MgY2S4 in P-6m2; PET-OMat-S (machine-learned potential) (remark: without LO-TO splitting); highest optical phonon frequency at Γ 426 cm-1
Ni3O4 in Fd-3m; DFT-PBEsol; formation energy -0.89 eV per atom
HfZrGe2O8 in Cm; DFT (r2SCAN) (remark: doubtful: it includes the strain energy of another functional's geometry); formation energy -2.69 eV per atom
GeSi2 in Imma, 6 GPa; DFT-PBE; hole effective mass (harmonic mean over directions) 0.196 m0
LaLu3B in Pm-3m; MACE-MPA-0 (machine-learned potential); bulk modulus K 41 GPa
MoAs2 in I4/mmm; PET-OMat-S (machine-learned potential) (remark: doubtful: it includes the strain energy of another functional's geometry); formation energy 0.06 eV per atom
Ni3PtCo3Mn in P-4m2; DFT-PBEsol; lattice parameter along the a axis 3.556 angstrom; lattice constant c 7.111 angstrom; crystallographic density Dx 11.14 g/cc; average nearest-neighbour interatomic distance 2.488 angstrom
AuNi2 in I4/mmm; DFT (r2SCAN); N(E) within ~0.2 eV of EF 0.935 states/eV per atom; Fermi velocity averaged over the Fermi surface 3.256 10⁵ m/s; spin polarization ratio near the Fermi energy -66.07 %; largest atomic spin magnetic moment 0.710 μ_B
zirconium silicon telluride in P4/nmm; PBE+D3(BJ); GH 60.60 GPa; polycrystalline Young's modulus (Hill) 144.5 GPa; single-crystal elastic constant C11 202.2 GPa; single-crystal elastic constant C12 50.24 GPa; single-crystal elastic constant C13 55.69 GPa; single-crystal elastic constant C33 70.68 GPa
Ca3BN3 in P4/mmm, uniaxially strained by +2.25% along [100]; PET-OMat-S (machine-learned potential); atomic volume 15.0 Å3/atom [experiment: unstrained Ca3BN3 (P4/mmm): volume = 14.78 Å³/atom (diffraction)]
NbWMo in P3m1, at 4 GPa; PW91; atomic volume 16.3 Å3/atom
manganese disulfide in Pnnm, uniaxially strained by +0.75% along [100]; DFT-PBEsol; maximum first-shell S–neighbour separation r_max 2.336 angstrom; mean lateral strain ε_lat -0.191 %
Al2Co3Ni3 in P-6m2; vdW-DF2; atomic volume 12.3 Å3/atom
ordered Ge0.5Si0.5O2 in I-4m2; DFT-PBEsol; static dielectric constant 10.6
ZrPI, isolated sheet, biaxial strain ε∥ = +1%; DFT (r2SCAN); hole effective mass (harmonic mean over directions) 2.217 m0; E_strain 1.931 meV/atom; avg. in-plane σ2D (tension > 0) 0.685 N/m
W2VCN2 in P3m1; PET-OMat-S (machine-learned potential); frequency of the lowest Γ-point optical mode (negative values denote imaginary frequencies) 104.8 cm-1